First-principles data

[r2SCAN meta-GGA] barium manganese phosphide BaMnP2 (space group Amm2): maximum local moment m_max = 3.78 Bohr magnetons, magnetisation μ_0M = 0.00 T, magnetic energy difference ΔE = E_other − E_FM (lowest-energy other order) = -501 meV per magnetic atom
[r2SCAN meta-GGA] SrCaEuO3 (space group C2/c): maximum local moment m_max = 6.63 Bohr magnetons, magnetisation μ_0M = 0.86 T, abs(P(E_F)) = 94 %, magnetic energy difference ΔE = E_other − E_FM (lowest-energy other order) = 8 meV per magnetic atom
[r2SCAN meta-GGA] LiO3 (space group Cmcm): maximum local moment m_max = 0.28 Bohr magnetons, magnetisation μ_0M = 0.00 T, magnetic energy difference ΔE = E_other − E_FM (lowest-energy other order) = -19 meV per magnetic atom
[r2SCAN+U] chromium niobium vanadium oxide CrNbVO6 (space group Cmmm): maximum local moment m_max = 2.38 Bohr magnetons, magnetisation μ_0M = 0.49 T, magnetic energy difference ΔE = E_other − E_FM (lowest-energy other order) = 1 meV per magnetic atom
[r2SCAN meta-GGA] manganese silver oxide MnAg10O2 (space group R-3m): maximum local moment m_max = 2.91 Bohr magnetons, magnetisation μ_0M = 0.00 T, abs(P(E_F)) = 0.0 %, magnetic energy difference ΔE = E_other − E_FM (lowest-energy other order) = -42 meV per magnetic atom
[r2SCAN meta-GGA] potassium barium ruthenium oxide KBaRuO4 (space group C2/m): maximum local moment m_max = 1.40 Bohr magnetons, magnetic energy difference ΔE = E_other − E_FM (lowest-energy other order) = -99 meV per magnetic atom
[r2SCAN+U] SrV2F6 (space group P-31m): maximum local moment m_max = 2.27 Bohr magnetons, magnetisation μ_0M = 0.00 T, magnetic energy difference ΔE = E_other − E_FM (lowest-energy other order) = -26 meV per magnetic atom
[r2SCAN meta-GGA] rubidium cobalt manganese sulfide Rb2CoMn2S4 (space group C222): maximum local moment m_max = 3.97 Bohr magnetons, magnetisation μ_0M = 0.00 T
[DFT (PBE)] Fe2SeI4 (space group C2): maximum local moment m_max = 3.14 Bohr magnetons, magnetisation μ_0M = 0.00 T, magnetic energy difference ΔE = E_other − E_FM (lowest-energy other order) = -423 meV per magnetic atom
[HSE06 hybrid DFT] neptunium fluoride NpF4 (space group I422): maximum local moment m_max = 2.65 Bohr magnetons, magnetisation μ_0M = 0.50 T, magnetic energy difference ΔE = E_other − E_FM (lowest-energy other order) = 1 meV per magnetic atom
[r2SCAN meta-GGA] TiCu2 intermetallic (space group I4/mmm): maximum local moment m_max = 0.51 Bohr magnetons, magnetisation μ_0M = 0.00 T, abs(P(E_F)) = 0.0 %, magnetic energy difference ΔE = E_other − E_FM (lowest-energy other order) = -13 meV per magnetic atom
[r2SCAN meta-GGA] potassium ruthenium niobium oxide K2RuNbO6 (space group P4/mmm): maximum local moment m_max = 1.27 Bohr magnetons, magnetisation μ_0M = 0.00 T, magnetic energy difference ΔE = E_other − E_FM (lowest-energy other order) = -281 meV per magnetic atom
[DFT (PBE)] potassium iron aluminum oxide K2FeAlO4 (space group Pc): maximum local moment m_max = 3.54 Bohr magnetons, magnetisation μ_0M = 0.00 T, magnetic energy difference ΔE = E_other − E_FM (lowest-energy other order) = -17 meV per magnetic atom
[r2SCAN meta-GGA] La2Fe2Co12Zn3 intermetallic (space group R32): maximum local moment m_max = 2.99 Bohr magnetons, magnetisation μ_0M = 1.08 T, abs(P(E_F)) = 64 %, magnetic energy difference ΔE = E_other − E_FM (lowest-energy other order) = 80 meV per magnetic atom
[r2SCAN meta-GGA] MnFe3Ge2 (space group Amm2): maximum local moment m_max = 3.29 Bohr magnetons, magnetisation μ_0M = 1.47 T, abs(P(E_F)) = 56 %, magnetic energy difference ΔE = E_other − E_FM (lowest-energy other order) = 23 meV per magnetic atom
[DFT (PBE)] Fe2Cs2O3Cl2 (space group R32): maximum local moment m_max = 3.13 Bohr magnetons, magnetisation μ_0M = 0.00 T, magnetic energy difference ΔE = E_other − E_FM (lowest-energy other order) = -637 meV per magnetic atom
[r2SCAN+U+rVV10] Mn2Mg2AsCl5 (space group P-3m1): maximum local moment m_max = 4.43 Bohr magnetons, magnetisation μ_0M = 0.00 T, magnetic energy difference ΔE = E_other − E_FM (lowest-energy other order) = -119 meV per magnetic atom
[r2SCAN+rVV10] ordered Cs0.5Na0.5MnAs (space group P4/nmm): maximum local moment m_max = 3.98 Bohr magnetons, magnetisation μ_0M = 0.00 T, abs(P(E_F)) = 0.0 %, magnetic energy difference ΔE = E_other − E_FM (lowest-energy other order) = -356 meV per magnetic atom
[r2SCAN+rVV10] CoTiO3 (space group R-3): maximum local moment m_max = 2.52 Bohr magnetons, magnetisation μ_0M = 0.00 T, magnetic energy difference ΔE = E_other − E_FM (lowest-energy other order) = -6 meV per magnetic atom; vs measured: ordered moment = 3.08 μB (ilmenite, for Co, 1.5 K, neutron powder diffraction)
[r2SCAN+U] VLiPO3F4 (space group P1) (remark: the magnetic order is undecided): maximum local moment m_max = 0.76 Bohr magnetons, magnetisation μ_0M = 0.09 T, magnetic energy difference ΔE = E_other − E_FM (lowest-energy other order) = 0.0 meV per magnetic atom
[r2SCAN meta-GGA] PbCu2O4H2 (space group Cc): maximum local moment m_max = 0.57 Bohr magnetons, magnetisation μ_0M = 0.00 T, magnetic energy difference ΔE = E_other − E_FM (lowest-energy other order) = -53 meV per magnetic atom
[r2SCAN meta-GGA] Ti3Al intermetallic (space group Fm-3m): maximum local moment m_max = 1.37 Bohr magnetons, magnetisation μ_0M = 0.42 T, abs(P(E_F)) = 39 %, magnetic energy difference ΔE = E_other − E_FM (lowest-energy other order) = 60 meV per magnetic atom
[r2SCAN+rVV10] Gd2Cu2As3O (space group P4/nmm): maximum local moment m_max = 7.04 Bohr magnetons, magnetisation μ_0M = 0.00 T, abs(P(E_F)) = 0.0 %, magnetic energy difference ΔE = E_other − E_FM (lowest-energy other order) = -5 meV per magnetic atom
[r2SCAN+rVV10] LaCrSb3 (space group Pbcm): maximum local moment m_max = 3.17 Bohr magnetons, magnetisation μ_0M = 0.00 T, abs(P(E_F)) = 0.0 %, magnetic energy difference ΔE = E_other − E_FM (lowest-energy other order) = -40 meV per magnetic atom; vs measured: ordered moment = 1.61 μB (single crystal, for Cr, 2 K, SQUID magnetometry), net moment = 0.322 μB/atom (roughly, in 5 T along the easy axis, at 2 K, by SQUID magnetometry, on a single crystal)